{"formula": "CoCaCsH₆", "sg": "F4̄3m, no. 216", "xc": "DFT (r2SCAN)", "ΔE_f [eV per atom]": -0.28}
{"formula": "CuKTe", "sg": "P6₃/mmc, no. 194", "case": "gap: own, wavelength: 589, thickness: 500", "xc": "r2SCAN+rVV10", "calculated blueshift of the optical absorption onset from the electronic band gap [eV]": 0.05, "calculated Kane parameter E_p for the transition across the lowest direct bandgap [eV]": 5.22, "polarization anisotropy of the absorption onset [eV]": 1.77, "absorption coefficient at 589 nm [per μm]": 8.40, "maximum theoretical power conversion efficiency (PCE) of a solar absorber layer 500 nm thick [%]": 30.7, "refractive index at 589 nm": 2.77}
{"formula": "GaTeCl", "sg": "Pnnm, no. 58", "xc": "r2SCAN+rVV10", "magnetization M [μB per atom]": 0.00}
{"formula": "Li₂NaCl₃", "sg": "Cmc2₁, no. 36", "xc": "DFT (PBEsol)", "ΔE_f [eV per atom]": -1.84}
{"formula": "Sb₂Te₃ (antimony telluride)", "sg": "C2/m, no. 12", "xc": "rev-vdW-DF2", "cell volume per atom [A^3/atom]": 33.0, "lab value": "Sb2Te3 (R-3m): volume = 31.97 Å³/atom (302 K, diffraction)"}
{"formula": "CsBrF₄ (cesium tetrafluorobromate)", "sg": "I4/mcm, no. 140", "xc": "hybrid DFT (HSE06)", "calculated minimum direct energy gap [eV]": 5.50, "density [g/cm3]": 3.44}
{"formula": "GeSe (germanium selenide)", "sg": "Cmc2₁, no. 36", "xc": "hybrid DFT (HSE06)", "calculated VBM–CBM gap [eV]": 0.97, "lab value": "GeSe (orthorhombic, Pnma): band gap = 1.16 eV"}
{"formula": "Zr₃LuS₆", "sg": "C2/m, no. 12", "xc": "r2SCAN, for the best-conducting or the mean polarisation", "remark": "above a zero of ε1 at 1.88 eV that is too damped to count", "lowest plasmon resonance energy (max-conductivity or avg. polarization) [eV]": 19.83}
{"formula": "LuCsS₂", "sg": "P6₃/mmc, no. 194", "xc": "hybrid DFT (HSE06)", "calculated minimum direct energy gap [eV]": 3.88}
{"formula": "Hf₂ScSe₆", "sg": "P3̄1m, no. 162", "xc": "r2SCAN+rVV10, for the best-conducting or the mean polarisation", "lowest plasmon resonance energy (max-conductivity or avg. polarization) [eV]": 1.16}
{"formula": "Sc2NS", "sg": "P63/mmc", "xc": "DFT (r2SCAN)", "cell volume per atom [A^3/atom]": 14.3}
{"formula": "LiTlBeCl6", "sg": "P1", "xc": "r2SCAN+rVV10", "ΔE_f [eV per atom]": -1.40}
{"formula": "Hf2GeN2I4", "sg": "Pm", "xc": "derived from perturbation theory for the dielectric response (r2SCAN)", "in-plane birefringence Δn": 0.274}
{"formula": "PbSb2S4", "sg": "R-3m", "xc": "hybrid DFT (HSE06)", "calculated VBM–CBM gap [eV]": 1.22, "lab value": "PbSb2S4 (zinkenite, F5_6 orthorhombic, Pnma): band gap = 1.38 eV (77 K, photoconductivity spectra)"}
{"formula": "double perovskite barium magnesium tungstate", "xc": "r2SCAN+U", "ΔE_f [eV per atom]": -3.00}
{"formula": "hexagonal lanthanum oxysulfide", "xc": "DFT (r2SCAN)", "ΔE_f [eV per atom]": -3.47, "lab value": "formation enthalpy = -1724 kJ/mol, or -3.573 eV/atom (powder, average of compiled experimental values)"}
{"formula": "half-Heusler FeTaSb", "xc": "DFT (r2SCAN)", "density [g/cm3]": 11.53, "E_hull (compound itself excluded from the hull) [meV atom⁻¹]": -54, "cohesion energy [eV per atom]": 5.21}
{"formula": "Ti₃ZrAs₂", "sg": "I4mm, no. 107", "xc": "DFT (r2SCAN)", "bulk resistivity at room temperature [μΩ·cm]": 23.6}
{"formula": "CsVOF₄ (cesium oxotetrafluorovanadate(V))", "sg": "P4, no. 75", "xc": "r2SCAN+rVV10", "magnetization M [μB per atom]": 0.00}
{"formula": "Li4Sr3Sb4", "sg": "Immm", "xc": "DFT (PBEsol)", "λ × mean-squared phonon energy [meV²]": 70, "logarithmically averaged phonon energy ħω_log [meV]": 14.0}
{"formula": "SnNbTa", "sg": "I4mm, no. 107", "xc": "DFT (r2SCAN)", "density [g/cm3]": 11.40, "E_hull (compound itself excluded from the hull) [meV atom⁻¹]": 33, "cohesion energy [eV per atom]": 5.95, "Fermi-level density of states [per eV per atom]": 0.39}
{"formula": "AcI₃ (actinium iodide)", "sg": "P6₃/m, no. 176", "xc": "r2SCAN+rVV10", "orientation-averaged dn/dp [10⁻³ per GPa]": 38.14, "stress-optical constant C_max [per TPa]": 8.75, "maximum acousto-optic figure of merit M_2 for longitudinal waves [10⁻¹⁵ s³/kg]": 49.7, "largest Brillouin scattering figure of merit n⁷p²/ρv [10⁻⁹ m² s/kg]": 508.1}
{"formula": "AlLiPo₂", "sg": "P4̄m2, no. 115", "xc": "r2SCAN+rVV10", "density [g/cm3]": 5.84, "E_hull (compound itself excluded from the hull) [meV atom⁻¹]": 25, "cohesion energy [eV per atom]": 3.09}
{"formula": "MgLiSi", "sg": "F4̄3m, no. 216", "xc": "DFT (PBEsol)", "magnetization M [μB per atom]": 0.00}